DFT results

tetragonal MnPt5Fe2 (#139) was studied in GGA-PBEsol (remark: not the ground state), where its lowest optical phonon at the zone centre (negative if imaginary) equals 72.68 cm⁻¹.

NaZnSeH (R-3m) (-0.75% biaxial strain in the (11-20) plane) was studied in r2SCAN meta-GGA, where its static permittivity equals 9.

orthorhombic TaNbBi2 (#25) was studied in r2SCAN meta-GGA, where its lowest optical phonon at the zone centre (negative if imaginary) equals 38.99 cm⁻¹.

orthorhombic ZnSnO3 (zinc tin trioxide) (#38) (lattice fixed to that of ZnGeO3) was studied in HSE06 hybrid DFT, where its mean distance to the nearest neighbour equals 1.898 Å and its mean distance from the Sn site to its 4 nearest neighbours equals 1.891 Å.

tetragonal KInF2Cl2 (#123) was studied in PET-MAD-S 1.6 (machine-learned potential) (remark: without LO-TO splitting), where its top optical phonon equals 544 cm⁻¹.

orthorhombic SrO2 (strontium dioxide) (#71) was studied in DFT-LDA, where its static permittivity equals 9.

Within GGA-PBEsol, orthorhombic Mo5Al (#65) (lattice fixed to that of Ta5Al) is found to have a density of states within about 0.2 eV of the Fermi level of 1.008 states/eV per atom.

trigonal Zr3S4Se2 (#156) was studied in rVV10, where its energy of formation equals -1.6 eV per atom.

YSc3Al2N6 (P2/m) was studied in vdW-DF3-opt2, where its volume equals 11 Å³ per atom.

Within r2SCAN meta-GGA, WC-type niobium(III) nitride (pressure: 2.5 GPa) is found to have a change in volume of -0.749 %.

Within optB88-vdW, tetragonal CuZn2AlS4 (#121) is found to have a hole mass (harmonic mean over directions) of 0.664 m_e.

tetragonal K2MnCl4Br2 (#139) ((001) in-plane biaxial strain of +2.4%) was studied in HSE06 hybrid DFT, where its calculated band gap equals 1.3 eV.

Within r2SCAN meta-GGA, trigonal Ga4Al2NSb5 (#156) is found to have a density of 5.039 g/cm³, a mean distance to the nearest neighbour of 2.487 Å, a lattice constant a of 4.207 Å, a lattice constant c of 20.54 Å and a mean distance from the N site to its 4 nearest neighbours of 2.330 Å.

monoclinic LiHgI3 (#12) was studied in r2SCAN+D3(BJ), where its calculated band gap equals 2.1 eV.

chalcopyrite AgGaSe2 (I-42d) was studied in GGA-PBEsol, where its volume equals 24 Å³ per atom. In the lab, it shows a volume of 24.26 Å³/atom (diffraction).

Within GGA-PBEsol, tetragonal LaCuAl6 (#123) is found to have a volume of 19 Å³ per atom.